Sc2BiTe (Pbcm); the Boltzmann equation for a metal (r2SCAN, scaled by Ziman's formula, with PBEsol's spin-orbit correction); phonon-limited electrical resistivity at 77 K from the Ziman formula: 4.45 uOhm cm
InSiPS (Pmn21); HSE06 with spin-orbit coupling where it matters, over all directions; electron effective mass: 0.42 m₀
Ba2GeO4 (Pnma); r2SCANh; volume per atom: 16.9 Å³ per atom
rhombohedral CsScTe2 (R-3m); r2SCAN+rVV10; net magnetic moment μ: 0.00 Bohr magnetons per atom
BaBeSiSe4 (Ama2), temperature: 300, bands: hse06, carriers: holes, doping: 19; r2SCAN's bands fitted to HSE06's (with spin-orbit coupling); energy gap E_g of the band structure used, at the HSE06+SOC level: 2.91 eV
MgW2C3 (P63/mmc); r2SCAN meta-GGA; net magnetic moment μ: 0.00 Bohr magnetons per atom
monoclinic TeSe2 (P2/c); r2SCAN meta-GGA; crystallographic density D_x: 4.76 g/cc; formation energy ΔE_cp relative to the most competing phases: 21 meV/atom; cohesive energy: 2.43 eV per atom
Ag3Sb3Te2 (P4/mmm); r2SCAN meta-GGA; volume per atom: 25.7 Å³ per atom
TlGaO2 (C2); r2SCAN meta-GGA; r2SCAN-calculated ε_inf: 5.28
ReRu2Al3Ge2 (P-4n2); Meep, on r2SCAN; contrast of the reticle's dense line/space pattern: 93.5 %; two-pitch best-focus delta of the mask: 5.3 nm
monoclinic GdBiFe2O6 (P21/m); HSE06 hybrid DFT; computed energy band gap: 3.19 eV [experiment: GdBiFe2O6 (alloy, Pnma): band gap 1.8 eV (UV-vis absorption)]
orthorhombic BaOsIrB2 (Cccm); r2SCAN meta-GGA; modulus of rigidity (G): 52 GPa; tensile modulus: 133 GPa
Pb4NiS4 (P-43m); r2SCAN meta-GGA; volume per atom: 24.7 Å³ per atom
rhombohedral Lu2GeI2 (R-3m), temperature: 300; r2SCAN+D4; phonon thermal conductivity κ_ph in the direction where it is highest, from the Boltzmann equation with r2SCAN at 300 K: 6.98 W/m-K; κ_L (avg., isotopically pure, 300 K, r2SCAN-BTE): 4.89 W/m-K; Γ_4ph/Γ_total of heat-carrying phonons at 300 K (r2SCAN, BTE): 8.8 %; Λ at κ_cum/κ_L = 0.5 (r2SCAN phonon BTE, 300 K): 33.5 nm; lattice contribution to the thermal conductivity along a at 300 K (Boltzmann transport, r2SCAN functional): 6.98 W/m-K; BTE-calculated b-direction phonon thermal conductivity κ_ph at 300 K in r2SCAN: 6.98 W/m-K
monoclinic BiScS2 (C2/c); r2SCAN+rVV10; heat of formation: -1.44 eV per atom
BaPdF4 (P4/mbm), element: F; an NMR calculation (GIPAW in PBEsol, calibrated on measured shifts); mean δ_iso(¹⁹F): -373 ppm
(011) monoclinic Cs3InSb2 surface (C2/m); r2SCAN meta-GGA; E_surf: 0.17 J/m^2
monoclinic Mo2AlGe3 (C2); r2SCAN meta-GGA; modulus of rigidity (G): 116 GPa; tensile modulus: 286 GPa
cubic Cs4CdGa12Bi6P4 (I-43m); r2SCAN meta-GGA; volume per atom: 26.9 Å³ per atom
ZnBe2S3 (Cmc21), temperature: 300; Boltzmann equation in PET-MAD, on a structure that the potential relaxed and DFT didn't; average lattice thermal conductivity at 300 K from the Boltzmann transport equation with a machine-learned potential: 22.21 W/m-K; lattice contribution to the thermal conductivity at 300 K, maximum over all directions (Boltzmann transport, machine-learnt potential): 24.14 W/m-K; MLIP-BTE phonon thermal conductivity at 300 K, minimised over all directions: 20.10 W/m-K; max-to-min anisotropy ratio of the phonon thermal conductivity at 300 K from BTE calculations with a machine-learned force field: 1.20; directionally averaged lattice thermal conductivity κ_L of the isotopically pure crystal at 300 K from the phonon BTE with an ML potential: 23.12 W/m-K; phonon ⟨Γ/ω⟩ at 300 K (MLIP, BTE): 0.60 %
ZnAl2SnN4 (P-42m); r2SCAN meta-GGA; heat of formation: -0.83 eV per atom
hexagonal Re3Mn (P63/mmc); r2SCAN meta-GGA; volume per atom: 14.2 Å³ per atom
monoclinic Ir3Te8 (P2/m); vdW-DF-cx; crystallographic density D_x: 9.52 g/cc; formation energy ΔE_cp relative to the most competing phases: 72 meV/atom; N(E_F): 0.60 per eV per atom
tetragonal ThPaSbTe (P4/nmm); HSE06 hybrid DFT; computed energy band gap: 0.00 eV